Calculated properties

Crystal, Space group, System, measured, Functional, Remark, Result
tetragonal AgI, P4/nmm, -, AgI (phase not stated): band gap 2.8 eV (direct), GFN1-xTB (tight binding), doubtful: it relaxed to a cell whose proportions differ from the given one's by over 8%, computed band-gap energy 2.78 eV
monoclinic Sr₂Mg₂NiF₁₀, C2/m, -, -, PBE+U, -, length of lattice vector a 18.25 angstrom; unit-cell parameter b 5.914 angstrom; c lattice constant 7.601 angstrom; cell angle beta (conventional cell) 111.0 degrees
orthorhombic Rb₂Fe₂As₂O₇, Imm2, -, -, PBE+U, -, cell volume per atom 20.4 Å^3/atom
trigonal MoNiP₂, P-3m1, +1.6% biaxial strain in the (0001) plane, -, DFT-PBEsol, -, cell volume per atom 13.4 Å^3/atom
rhombohedral InAlPBi, R3m, -4.5% biaxial strain in the (0001) plane, -, DFT-r2SCAN, -, D(E) averaged from about 0.2 eV below to about 0.2 eV above E_F 0.037 states/eV per atom
rhombohedral RuNiGe₄, R-3m, -, -, PET-MAD-S 1.6 (machine-learned potential), -, cell volume per atom 16.0 Å^3/atom
trigonal ordered ZnS₀.₅Se₀.₅, P3m1, +1% biaxial strain in the (0001) plane, -, Stillinger-Weber (force field), -, lowest optical phonon frequency at Γ (imaginary shown as negative) 97.93 cm⁻¹
monoclinic NaHMn₂O₅, Cm, -, -, SevenNet-0 (machine-learned potential), not the ground state, bulk modulus K 50 GPa
tetragonal CdHgSeTe, I-4m2, -, -, DFT-PBE, -, cell volume per atom 33.4 Å^3/atom
Sc3AlN4, P-43m, -1.5% uniaxial strain along [110], -, GLLB-SC, -, computed min. direct gap 4.622 eV
LiLaMo2O8, I-4, at 2 GPa, -, DFT-PBEsol, doubtful, electron effective mass 2.33 m₀
Ta3Sn, Pm-3m, -, -, WC, -, D(E) averaged from about 0.2 eV below to about 0.2 eV above E_F 0.975 states/eV per atom
gamma-Ca2SiO4, Pnma, -, volume 13.81 Å³/atom (diffraction), DFT-PBEsol, -, cell volume per atom 13.6 Å^3/atom
cubic KNaSbNbO₆, F-43m, "+3% biaxial strain in the (110) plane, other dimensions held", -, mBJ, doubtful, harmonic mean of the directional hole effective masses 1.918 m₀
cubic ordered Sn₀.₅Ge₀.₅, F-43m, -, -, DFT-r2SCAN, -, E_f 0.03 eV per atom
Cd2Mg2S3Te, P3m1, -, -, MACE-MPA-0 (machine-learned potential), -, bulk modulus K 45 GPa